Computed values

* wolframite-type zinc molybdate: r²SCAN crystal density 5.72 g cm⁻³, energy relative to the most stable decomposition products -28 meV/atom, cohesive energy 5.04 eV per atom; vs lab value: ZnMoO4 (P-1): density 4.34 g/cm³
* molybdenum borosilicide (I4/mcm, no. 140): r²SCAN mean atomic volume 12.6 Å3/atom; vs lab value: volume 12.47 Å³/atom (diffraction)